Simulation summary

PET-MAD-S 1.6 (machine-learned potential) gives tetragonal ZrMo$_{2}$N [#129] a cell volume per atom of 14.1 A^3/atom.
PBEsol predicts that KSbTe2 [R-3m] has a lowest zone-center optical phonon frequency (negative if imaginary) of 78.32 cm^-1.
PBEsol gives hexagonal YNi$_{3}$Cu$_{2}$ [#191] a cell volume per atom of 13.4 A^3/atom.
rVV10 predicts that monoclinic PdNb$_{2}$S$_{4}$TeSe [#8] has a DOS near E$_{F}$ (about ±0.4 eV) of 0.204 states/eV per atom, a modulus of rigidity (Hill average) of 18.99 GPa, a VRH-averaged elastic modulus E of 49.18 GPa, a highest phonon frequency at q = 0 for the cell used in the calculation of 353.4 cm^-1, a mixing energy relative to PdNb$_{2}$S$_{4}$Se$_{2}$ and PdNb$_{2}$S$_{4}$Te$_{2}$ in the C2/m structure of 1.030 meV atom⁻¹ and a ν (Hill average) of 0.295.
PBEsol predicts that cubic HfPtSi [#216] has a lowest zone-center optical phonon frequency (negative if imaginary) of 184.6 cm^-1, a mean electronic dielectric constant ε$_{∞}$ of 15.29, a long-wavelength index of refraction (isotropic average) of 3.910 and a signed birefringence (n$_{ε}$ − n$_{ω}$) of 0.000.
LDA gives cubic VCoSi [#216] a cell volume per atom of 12.6 A^3/atom. Measurements on VCoSi (Pnma) find a volume of 12.23 Å³/atom (293 K, diffraction).
LDA gives rhombohedral Ti$_{2}$Mn$_{2}$Ru [#166] a DOS near E$_{F}$ (about ±0.2 eV) of 1.313 states/eV per atom, a spin polarization ratio near the Fermi energy of -18.37 % and a highest spin moment of any atom of 2.488 Bohr magnetons.
PBEsol gives Sn2GeSi [Pmm2] (at 2 GPa) a DOS near E$_{F}$ (about ±0.2 eV) of 0.062 states/eV per atom.
SevenNet-0+D3(BJ) (machine-learned potential) predicts that trigonal H$_{2}$AsPZrO$_{6}$ [#143] has an E$_{f}$ of -1.83 eV/atom.
r2SCAN+rVV10 predicts that orthorhombic PbSi$_{5}$C$_{6}$ [#25] has a calculated band gap of 1.01 eV.
PBEsol gives tetragonal SnTi$_{2}$CGe$_{2}$ [#119] a lowest zone-center optical phonon frequency (negative if imaginary) of 27.75 cm^-1.
optB88-vdW predicts that alpha-Li$_{2}$O (shear strain of +6.75% between the [001] and [110] directions) has a calculated minimum direct band gap of 5.261 eV.
LDA predicts that Ba2CaSnTe4 [P2/m] (remark: doubtful) has a m$_{h}$* (harmonic average over directions) of 0.590 m0.
HISS gives tetragonal AlPd$_{2}$ [#139] a DOS near E$_{F}$ (about ±0.2 eV) of 0.283 states/eV per atom and a ⟨v$_{F}$⟩ of 8.989 10⁵ m/s.
PBEsol gives rhombohedral InAl$_{3}$As$_{2}$Sb$_{2}$ [#160] ((0001)-plane biaxial strain: +3%) (remark: without LO-TO splitting) a highest phonon wavenumber at q = 0 (without LO–TO splitting) of 350 cm^-1.
r2SCAN+D4 predicts that cubic diamond (C) (ε_[111] = -2.4%, uniaxial) has a calculated minimum direct band gap of 5.677 eV. When unstrained C (diamond, Fd-3m) is measured, the smallest direct gap is 7.02 eV (single crystal, 295 K, reflectance).
HSE06 gives ilmenite-type LiNbO3 [R-3] a calculated minimum direct band gap of 5.616 eV. In the lab, LiNbO3 (R3c) shows a smallest direct gap of 4.12 eV (optical absorption).
r2SCAN gives tetragonal RbMgBi [#129] an E$_{f}$ of -0.62 eV/atom.
r2SCAN gives zinc-blende BeTe an energy difference ΔE with respect to the wurtzite phase of -6.38 meV atom⁻¹.
r2SCAN predicts that tetragonal Na$_{2}$ZnSiSe$_{4}$ [#82] (remark: without LO-TO splitting) has a highest phonon wavenumber at q = 0 (without LO–TO splitting) of 417 cm^-1.
HSE06 gives tetragonal MgHfAu$_{4}$Zn$_{2}$ [#123] (remark: doubtful: it includes the strain energy of another functional's geometry) an E$_{f}$ of -0.42 eV/atom.
PBEsol predicts that CoPSe [P213] (remark: doubtful) has a mean electronic dielectric constant ε$_{∞}$ of 23.84 and a long-wavelength index of refraction (isotropic average) of 4.883.
optB88-vdW gives WZ InP ((10$\bar{1}$0)-plane biaxial strain: -3%) a strain energy per atom of 17.67 meV atom⁻¹ and an average in-plane stress (tensile positive) of -3.587 GPa.
r2SCAN predicts that rhombohedral NbZrCN [#160] has a theoretical density of 7.432 g/cm³, a mean nearest-neighbour distance of 2.249 angstrom, a lattice parameter a of 3.208 angstrom, a cell length c of 15.80 angstrom and a Nb-site bond length averaged over the 6 nearest neighbours of 2.249 angstrom.
PET-OMat-S+D3(BJ) (machine-learned potential) gives orthorhombic BFCl$_{2}$ [#63] (remark: without LO-TO splitting) a highest phonon wavenumber at q = 0 (without LO–TO splitting) of 1225 cm^-1.
r2SCAN predicts that cubic PdCuZn$_{2}$ [#225] has a theoretical density of 9.384 g/cm³, a mean nearest-neighbour distance of 2.585 angstrom, a lattice parameter a of 5.971 angstrom and a Zn-site bond length averaged over the 8 nearest neighbours of 2.585 angstrom.
MACE-MPA-0+D3(BJ) (machine-learned potential) gives rhombohedral BeBiO$_{3}$ [#146] an E$_{f}$ of -1.54 eV/atom.
mBEEF predicts that WV2Si6 [C222] has a cell volume per atom of 12.6 A^3/atom.
PET-OMat-S (machine-learned potential) gives trigonal TaTi$_{2}$W$_{3}$C$_{3}$ [#156] a lowest zone-center optical phonon frequency (negative if imaginary) of 46.11 cm^-1.
DD-r2SCANH gives trigonal CdHgZn$_{6}$Te$_{8}$ [#156] a calculated band gap of 1.50 eV.
DSH predicts that cubic Ba$_{6}$ZrSe$_{8}$ [#225] has a calculated minimum direct band gap of 3.554 eV.
SevenNet-0+D3(BJ) (machine-learned potential) gives In2Ga2S3Se [R3m] (remark: without LO-TO splitting) a highest phonon wavenumber at q = 0 (without LO–TO splitting) of 311 cm^-1.